Simulation summary

Within PBE0@PBE, In₂GaN₃ (space group No. 36) is found to have a calculated Eg^dir of 1.698 eV. K₃Cl₂Br (space group No. 139) (uniaxial strain ∥ [110]: +3%) was studied in PBE+D3(BJ), where its softest optical mode frequency at q = 0 (negative if unstable) equals 38.49 cm^-1. HfRuSe₄ (space group No. 123) was studied in r²SCAN, where its density of states N(E) averaged over approximately EF ± 0.2 eV equals 0.319 states/eV per atom. GeCoSi (space group No. 216) was studied in revPBE, where its calculated energy band gap equals 0.00 eV. Within r²SCAN, HfNbN₂ (space group No. 40) is found to have a density of states N(E) averaged over approximately EF ± 0.4 eV of 0.347 states/eV per atom and an energy relative to the P6̄m2 ordering of -17.15 meV atom⁻¹. Within r²SCAN, B2 TiAl (space group Pm-3m) is found to have a density of states N(E) averaged over approximately EF ± 0.2 eV of 0.955 states/eV per atom, an average Fermi velocity of 3.148 10⁵ m/s and a total energy with respect to the P6̄m2 structure of -39.15 meV atom⁻¹. InSc4N5 (space group R-3m) was studied in PET-OMAD-S (machine-learned potential) (remark: without LO-TO splitting), where its highest optical phonon frequency at Γ equals 640 cm^-1. CSi₇ (space group No. 6) was studied in MACE-MPA-0 (machine-learned potential), where its ΔHf equals 0.17 eV per atom. Within LDA, Sr₂MoCrO₆ (space group No. 123) (under biaxial strain of -1% in the (001) plane) (remark: not the ground state) is found to have a density of states N(E) averaged over approximately EF ± 0.2 eV of 0.422 states/eV per atom, a spin polarisation of the electronic states near the Fermi level of 45.63 %, a maximum atom-resolved spin moment of 2.004 μB and a mean in-plane stress (negative in compression) of -4.319 GPa. CoAg (space group No. 51) was studied in GGA-PBE, where its total magnetic moment per atom equals 0.87 μB per atom. KAl2Ga (space group F-43m) was studied in rVV10, where its ΔHf equals 0.23 eV per atom. Within GGA-PBEsol, SrHfMn2Ga10 (space group Pmmm) is found to have a density of states N(E) averaged over approximately EF ± 0.4 eV of 0.611 states/eV per atom. Within MACE-MPA-0 (machine-learned potential), Ba₂ZrPbO₆ (space group No. 225) (under biaxial strain of +2% in the (111) plane) is found to have an E_strained − E_unstrained of 8.742 meV atom⁻¹ and a mean in-plane stress (negative in compression) of 4.334 GPa. ordered Cd₃P₀.₅As₁.₅ (space group No. 166) was studied in LDA, where its cell volume per atom equals 23.9 Å³/atom. Within LDA, CdTe (space group P6422) (remark: without LO-TO splitting) is found to have a highest optical phonon frequency at Γ of 181 cm^-1. Measurements on CdTe (F-43m) find a highest zone-centre phonon of 141 cm⁻¹ (Raman scattering). Within SevenNet-l3i5 (machine-learned potential), NbWGe2Si2 (space group Cm) (-1% biaxial strain in the (001) plane) is found to have a cell volume per atom of 14.7 Å³/atom.